DFT results

TaTe2 (tantalum ditelluride), 2D form by BLYP (remark: without LO-TO splitting) -> maximum zone-center phonon frequency (no LO-TO splitting) 190 cm-1
delta-WN (space group P-6m2), +0.8% uniaxial strain along [1-100] by GGA-PBE (remark: without LO-TO splitting) -> maximum zone-center phonon frequency (no LO-TO splitting) 460 cm-1
gallium aluminum phosphide (GaAlP2) (space group P-4m2) by GGA-PBEsol (remark: without LO-TO splitting) -> maximum zone-center phonon frequency (no LO-TO splitting) 451 cm-1
zinc-blende gallium nitride, -2.4% isotropic strain within the (110) plane by GGA-PBEsol (remark: without LO-TO splitting) -> maximum zone-center phonon frequency (no LO-TO splitting) 570 cm-1; vs measured: unstrained GaN (F-43m): highest zone-centre phonon = 552 cm⁻¹
Ca2TiSnO6 (space group Fm-3m) by rigid-ion Morse (force field) (remark: without LO-TO splitting) -> maximum zone-center phonon frequency (no LO-TO splitting) 946 cm-1
rutile germanium dioxide, uniaxial [100] strain of +1.6%, laterally clamped by rigid-ion Morse (force field) (remark: without LO-TO splitting) -> maximum zone-center phonon frequency (no LO-TO splitting) 952 cm-1; vs measured: unstrained GeO2 (rutile-type, P42/mnm): highest zone-centre phonon = 873 cm⁻¹ (300 K, micro-Raman spectroscopy)
Nb-W-Re compound NbW2Re (space group P4mm) by GGA-PBEsol (remark: without LO-TO splitting) -> maximum zone-center phonon frequency (no LO-TO splitting) 245 cm-1
lithium calcium indium fluoride (LiCaInF6) (space group P-31c), in the LiCaGaF6 lattice by GGA-PBE (remark: without LO-TO splitting) -> maximum zone-center phonon frequency (no LO-TO splitting) 542 cm-1
YLaAl2O6 (space group P-3m1) by MACE-MPA-0 (machine-learned potential) (remark: without LO-TO splitting) -> maximum zone-center phonon frequency (no LO-TO splitting) 840 cm-1
LiAg2Bi (space group Fm-3m) by SevenNet-l3i5 (machine-learned potential) (remark: without LO-TO splitting) -> maximum zone-center phonon frequency (no LO-TO splitting) 203 cm-1
magnesium mercury oxide (MgHg4O5) (space group R3m) by MACE-MPA-0 (machine-learned potential) (remark: without LO-TO splitting) -> maximum zone-center phonon frequency (no LO-TO splitting) 543 cm-1
cadmium indium oxide (Cd3In2O6) (space group R3m) by MACE-MPA-0 (machine-learned potential) (remark: without LO-TO splitting) -> maximum zone-center phonon frequency (no LO-TO splitting) 537 cm-1
NbTiCN (space group P4/mmm) by GGA-PBEsol (remark: without LO-TO splitting) -> maximum zone-center phonon frequency (no LO-TO splitting) 610 cm-1
tetragonal SrC2 (space group I4/mmm) by PET-OMat-S (machine-learned potential) (remark: without LO-TO splitting) -> maximum zone-center phonon frequency (no LO-TO splitting) 1851 cm-1; vs measured: highest zone-centre phonon = 1850 cm⁻¹ (powder)
Fe-Co-Ni compound FeCoNi2 (space group Pmmm) by SevenNet-0 (machine-learned potential) (remark: without LO-TO splitting) -> maximum zone-center phonon frequency (no LO-TO splitting) 270 cm-1
indium gallium selenide (InGaSe2) (space group R3m) by r²SCAN+D3(BJ) (remark: without LO-TO splitting) -> maximum zone-center phonon frequency (no LO-TO splitting) 274 cm-1
WSTe (space group P-3m1), -2.25% isotropic strain within the (0001) plane by PBE+D3(BJ) (remark: without LO-TO splitting) -> maximum zone-center phonon frequency (no LO-TO splitting) 411 cm-1
magnesium cadmium zinc oxide (MgCdZnO3) (space group P3m1), uniaxially strained by +4.5% along [0001] by GGA-PBE (remark: without LO-TO splitting) -> maximum zone-center phonon frequency (no LO-TO splitting) 538 cm-1
LaB6 (space group Pm-3m) by r²SCAN (remark: without LO-TO splitting) -> maximum zone-center phonon frequency (no LO-TO splitting) 1261 cm-1; vs measured: highest zone-centre phonon = 1262 cm⁻¹ (single crystal, A1g mode, highest of the Raman-active modes, Raman scattering)
rubidium silver iodide (RbAgI2) (space group P-3m1) by PBE+D3(BJ) (remark: without LO-TO splitting) -> maximum zone-center phonon frequency (no LO-TO splitting) 102 cm-1
potassium lithium gold sulfide (KLiAu2S2) (space group Amm2), +1.6% isotropic strain within the (001) plane by r²SCAN+D3(BJ)-ATM (remark: without LO-TO splitting) -> maximum zone-center phonon frequency (no LO-TO splitting) 336 cm-1
magnesium zinc rhodium oxide (MgZnRh4O8) (space group F-43m) by SevenNet-0+D3(BJ) (machine-learned potential) (remark: without LO-TO splitting) -> maximum zone-center phonon frequency (no LO-TO splitting) 557 cm-1
GaAl5N6 (space group R3) by SevenNet-l3i5 (machine-learned potential) (remark: without LO-TO splitting) -> maximum zone-center phonon frequency (no LO-TO splitting) 716 cm-1
LaAlSi (space group I41md), +2% biaxial strain in the (001) plane by PET-OMat-S (machine-learned potential) (remark: without LO-TO splitting) -> maximum zone-center phonon frequency (no LO-TO splitting) 406 cm-1; vs measured: unstrained LaAlSi (body-centered tetragonal, LaPtGe-type, I41md): highest zone-centre phonon = 422 cm⁻¹ (single crystal, 300 K, polarized Raman spectroscopy)